{"compound": "rhombohedral BaTiO3", "method": "DD-RSH-CAM with spin-orbit coupling", "offset of the lowest direct gap above the band gap calculated with DD-RSH-CAM [eV]": 0.27}
{"compound": "LaAg(CO3)2", "space_group": "C2/c, No. 15", "method": "an estimate of Ce³⁺'s light (PBEsol ΔSCF and a learned potential's force constants, scaled to measurement)", "estimated Eem (Ce³⁺, 5d→4f) [eV]": 3.51}
{"compound": "Ti8Nb2CrSb5", "space_group": "I422, No. 97", "method": "DFT (PBEsol)", "theoretical bandgap energy [eV]": 0.00}
{"compound": "MgO", "system": "gap: G0W0, wavelength: 589, thickness: 500", "method": "G0W0@r2SCAN", "theoretical G0W0 band gap to which the spectrum is shifted [eV]": 8.14, "experiment": "band gap 7.7 eV (rock salt)"}
{"compound": "LaB2C", "space_group": "R-3m, No. 166", "method": "a learned potential, on slabs that it relaxed and DFT didn't", "Wulff-averaged surface energy from slabs optimized by a machine learning interatomic potential without DFT relaxation [J m⁻²]": 1.47, "surface area share of the dominant form in the equilibrium morphology (slabs relaxed by ML potential, not DFT) [%]": 42, "equilibrium morphology flatness from MLFF-optimised slabs without DFT re-optimisation": 1.05, "Wulff shape elongation (MLIP-relaxed slabs, no DFT relaxation)": 1, "equilibrium morphology sphericity (slabs optimised by ML potential, not by DFT)": 0.95}
{"compound": "Li3V5O10", "space_group": "P1", "method": "r2SCAN+U", "remark": "the magnetic order is undecided", "net spin moment [μB/atom]": 0.00}
{"compound": "Ag3PTe4", "space_group": "Pmn21, No. 31", "method": "HSE06 with spin-orbit coupling where it matters, at 300 K", "hole density-of-states effective mass (HSE06) [mₑ]": 0.33}
{"compound": "Dy3Sb2Te", "space_group": "Immm, No. 71", "system": "(105)-oriented surface", "method": "r2SCAN+rVV10", "electron work function [eV]": 3.44}
{"compound": "Cs3BiSe3", "space_group": "P213, No. 198", "method": "HSE06 hybrid DFT", "theoretical bandgap energy [eV]": 2.84}
{"compound": "LiBa4Sb3O12", "space_group": "Im-3m, No. 229", "method": "r2SCAN meta-GGA", "modulus of rigidity [GPa]": 79, "elastic modulus [GPa]": 195}
{"compound": "Ca4Ta6O19", "space_group": "I23, No. 197", "system": "H in an interstitial position (H(i))", "method": "r2SCAN, against HSE06's band edges", "donor level below the CBM [eV]": 0.11, "deepest defect level measured from the nearest band edge [eV]": 0.11, "E_f(H_i⁺) at the VBM referenced to H2(g) [eV]": -2.72}
{"compound": "Hg3TeS2", "space_group": "Cc, No. 9", "method": "r2SCAN meta-GGA", "ρ [g/cm3]": 7.61, "energy relative to competing phases [meV/atom]": 38, "atomization energy per atom [eV per atom]": 1.77}